Computed values

[MACE-MPA-0 (machine-learned potential)] orthorhombic Co4PtNi [Pmm2]: volume = 12 Å³/atom
[DFT-PBEsol] ZnLuAlSeTe3 [P1]: volume = 31 Å³/atom
[BLYP+D3] monoclinic Mg2Cd2SeTe3 [Pm]: volume = 33 Å³/atom
[DFT (r2SCAN)] monoclinic Zn3Hg5Se4Te4 [Cm]: volume = 30 Å³/atom
[MACE-MPA-0 (machine-learned potential)] rhombohedral BaBiO3 [R-3]: volume = 17 Å³/atom [measured: volume = 16.52 Å³/atom (diffraction)]
[r²SCAN+rVV10] orthorhombic Ba2CdBi2 [Cmc21]: volume = 39 Å³/atom
[DFT (r2SCAN)] triclinic In3Ga3P2SbAs3 [P1]: volume = 26 Å³/atom
[r²SCAN-L] orthorhombic TiVMo2Pd2 [Imma]: volume = 15 Å³/atom
[HSE06+D3] gamma′-gallium selenide: volume = 25 Å³/atom [measured: GaSe (P63/mmc): volume = 24.24 Å³/atom (diffraction)]
[WC] orthorhombic lead dioxide [Pnma]: volume = 14 Å³/atom [measured: PbO2 (P42/mnm): volume = 13.88 Å³/atom (diffraction)]
[DFT (r2SCAN)] BaS3 [Aea2]: volume = 29 Å³/atom [measured: BaS3 (P21212): volume = 24.16 Å³/atom (diffraction)]
[DFT (r2SCAN)] monoclinic Mg3Hf2TaN6 [C2/m]: volume = 11 Å³/atom
[r²SCAN+D3(BJ)-ATM] trigonal KNaPH [P3m1]: volume = 22 Å³/atom
[DFT (r2SCAN)] monoclinic K2PtTeSe [C2/m]: volume = 30 Å³/atom
[HISS] LiLuSeS [P1]: volume = 21 Å³/atom
[MACE-MPA-0 (machine-learned potential)] CaBe2Ge2-type CeNi2As2: volume = 17 Å³/atom
[SOGGA] trigonal BaMo2O6 [P-31m]: volume = 15 Å³/atom
[DFT-PBEsol] monoclinic Y2ScIrGa3SnGe [Pm]: volume = 19 Å³/atom
[PET-MAD-S 1.6 (machine-learned potential)] tetragonal GeSiC [I41md]: volume = 14 Å³/atom
[DFT (r2SCAN)] L12 Pt3Ag [Pm-3m]: volume = 16 Å³/atom [measured: volume = 14.83 Å³/atom (diffraction)]
[WC] cubic sodium [Im-3m]: volume = 36 Å³/atom [measured: volume = 37.98 Å³/atom (78 K, diffraction)]
[hybrid DFT (HSE06)] orthorhombic Ag4Au2Cu [Immm]: volume = 17 Å³/atom
[DFT-PBEsol] monoclinic MgZn3Mo4O16 [C2]: volume = 11 Å³/atom
[DFT-PBEsol] monoclinic CsRbAg2S6 [C2]: volume = 26 Å³/atom